Calculated properties

[r2SCAN] LaN₄Ta₂ in Cmcm, No. 63: volume = 12 Å³ per atom
[r²SCAN+U] BaCrF₇Zn in P2₁/c, No. 14: volume = 13 Å³ per atom
[r2SCAN] CaO₉Sr₂Ti₃ in Pm, No. 6: volume = 12 Å³ per atom
[r²SCAN+rVV10] Cs2GaNpCl6 in Fm-3m: volume = 34 Å³ per atom
[r²SCAN+rVV10] HgMgSe₂ in R3m, No. 160: volume = 27 Å³ per atom
[r2SCAN] CoMg₂Pt₉ in P4/mmm, No. 123: volume = 15 Å³ per atom
[r2SCAN] Co₁₆Nb₆Si₇ in Fm3̄m, No. 225: volume = 12 Å³ per atom
[r2SCAN] Si₂TiZr in P2₁/m, No. 11: volume = 16 Å³ per atom
[r²SCAN+U] CoO₄Ta in C2/m, No. 12: volume = 12 Å³ per atom
[r2SCAN] CaSr₃ in Pmmm, No. 47: volume = 53 Å³ per atom
[r2SCAN] InMg₂Sn₂ in P4/mbm, No. 127: volume = 25 Å³ per atom
[r2SCAN] V2O5 in P-1: volume = 14 Å³ per atom [expt.: V2O5 (Pmmn): volume 12.65 Å³/atom (diffraction)]
[r²SCAN+U] Li₆Mn₂O₇ in P1̄, No. 2: volume = 9 Å³ per atom
[r2SCAN] Fe3Co2Ir in Cmmm: volume = 12 Å³ per atom
[r²SCAN+U+rVV10] Br₈ClMo₂ in C2/m, No. 12: volume = 34 Å³ per atom
[r²SCAN+rVV10] AgCuSe₂ in Immm, No. 71: volume = 21 Å³ per atom
[r²SCAN+rVV10] Cl₅La₄Tc in C2/m, No. 12: volume = 30 Å³ per atom
[r²SCAN+rVV10] MnSe₄SiTl₂ in I4̄2m, No. 121: volume = 26 Å³ per atom
[r2SCAN] Ca₃NiSi₂ in Pnma, No. 62: volume = 24 Å³ per atom
[r2SCAN] NbRh₂Sn in I4/mmm, No. 139: volume = 16 Å³ per atom
[r2SCAN] PtCu4Au4 in I4/mmm: volume = 15 Å³ per atom
[r²SCAN+U] O₂₂V₉ in P1, No. 1: volume = 12 Å³ per atom
[r²SCAN+U] RbUPuO6 in C2/m: volume = 19 Å³ per atom
[r2SCAN] LiO₆Pr₂Rh in P2₁/c, No. 14: volume = 12 Å³ per atom